Computed values

- SrO₂ (Immm): MACE-MPA-0 (machine-learned potential) energy relative to the C2/c structure -6.96 meV/atom
- YCaB₄ (P6/mmm): DFT-r2SCAN density of states within about 0.2 eV of the Fermi level 0.231 states/eV per atom, Drude plasma energy (mean over directions) 3.815 eV, Drude plasma energy (in the basal plane) 4.547 eV, Drude plasma energy (along c) 1.522 eV, resistivity times mean free path, ρλ (mean over directions) 19.64 10⁻¹⁶ Ω m², resistivity times mean free path, ρλ (in the basal plane) 13.90 10⁻¹⁶ Ω m²
- W₃Zr₃Ge₂Si (P6̄2m): DFT-HSE06 (remark: without LO-TO splitting) highest zone-center phonon frequency 427 cm⁻¹
- NbZrN₂ (P4/mmm), +1.12% [110]/[001] shear strain: DFT-r2SCAN (remark: without LO-TO splitting) highest zone-center phonon frequency 516 cm⁻¹
- Nb4Rh4BiSb3 (P-43m): DFT-PBEsol energy of mixing from NbRhSb and NbRhBi in the F-43m structure -3.005 meV/atom, Poisson's ratio (Hill average) 0.384, longitudinal speed of sound in a polycrystal 4.741 km/s, transverse speed of sound in a polycrystal 2.056 km/s, elastic Debye temperature 256.3 K
- ZnMgRb₂F₆ (Fm3̄m): DFT-r2SCAN theoretical smallest direct gap 6.551 eV
- HgCd2SSe2 (P3m1): DFT-PBEsol bulk modulus 54 GPa
- D019 Mn₃Ge, (0001) biaxial strain, ε = +1.6%: PET-OMat-S (machine-learned potential) volume 12 Å³ per atom
- Ga₇P₆Sb (R3m): DFT-r2SCAN density 4.416 g/cm³, mean distance to the nearest neighbour 2.374 Å, lattice constant a 3.921 Å, lattice constant c 67.41 Å, mean distance from the Ga site to its 4 nearest neighbours 2.405 Å
- Au₃ZnTa₄Zr₄ (I4mm): MACE-MPA-0 (machine-learned potential) bulk modulus 140 GPa
- GaAlB2P4 (Amm2), -2% biaxial strain in the (001) plane: PET-MAD-S 1.6 (machine-learned potential) energy relative to the unstrained cell 8.547 meV/atom, mean in-plane stress, positive in tension -4.501 GPa
- TiVGe (I4/mmm): DFT-HSE06 formation energy -0.7 eV per atom
- AuAgMg₂Ba (I4mm): r2SCAN+SOC formation energy -0.4 eV per atom
- HgS (P6₃mc): DFT (LDA) volume 25 Å³ per atom [lab value: HgS (F-43m): volume 25.05 Å³/atom (diffraction)]
- ScO₂ (C2/m): PET-OMAD-S (machine-learned potential) volume 10 Å³ per atom
- KRb₂TeH (P4/mmm), +1% [100] uniaxial strain: r2SCAN+D3(BJ)-ATM static dielectric constant 11
- AlAu₂Zn (P4/mmm): r2SCAN+SOC density of states within about 0.2 eV of the Fermi level 0.216 states/eV per atom, mean Fermi velocity 13.08 10⁵ m/s
- YScO4 (Cm), +1% biaxial strain in the (010) plane: DFT-r2SCAN (remark: without LO-TO splitting) highest zone-center phonon frequency 920 cm⁻¹
- BiNa₂CsBr₆ (R3): DFT-PBEsol (remark: without LO-TO splitting) highest zone-center phonon frequency 167 cm⁻¹
- Ga₂Rh₂Ge (P3̄m1): TM (remark: doubtful: the cell isn't fully relaxed) formation energy -0.5 eV per atom
- MgY2GeN4 (I-42m): DFT-r2SCAN static dielectric constant 12
- Hg₂Cd₂SSe₃ (P3m1): DFT-r2SCAN formation energy -0.5 eV per atom
- TaAl2Cu (P4/mmm): SevenNet-l3i5 (machine-learned potential) bulk modulus 148 GPa
- AlAg₂BaS₄ (I222): DFT-PBEsol elastic Debye temperature 256.9 K
- K₃SbTe₃ (R3m): DFT (LDA) hole mass (harmonic mean over directions) 0.644 m_e
- CuAgZn (I4mm): DFT-PBEsol volume 14 Å³ per atom
- V₂ZnO₆ (Amm2): PBEsol+U theoretical band gap 2.3 eV [lab value: V2ZnO6 (C2/m): band gap 2.09 eV (powder, diffuse reflectance)]
- Al₂B₆N₅P₃ (P3m1), (0001) biaxial strain, ε = -1.5%: DFT-r2SCAN (remark: without LO-TO splitting) highest zone-center phonon frequency 1120 cm⁻¹
- Zn₄AgInLa₆ (I4/mmm), +1.2% [001] uniaxial strain: DFT-r2SCAN lattice constant a 5.337 Å, lattice constant c 23.19 Å, density 6.624 g/cm³, mean distance to the nearest neighbour 3.268 Å, shortest distance from Ag to its first shell of neighbours 3.389 Å, longest distance from Ag to its first shell of neighbours 3.942 Å
- Ag₂WNbTa₂ (Cmmm): optPBE-vdW formation energy 0.3 eV per atom
- Al₄NP₂As (P4̄m2): LAK formation energy -0.7 eV per atom
- Sn₂ZnCdAs₄ (I4̄): DFT-HSE06 theoretical smallest direct gap 0.449 eV, hole mass (harmonic mean over directions) 0.074 m_e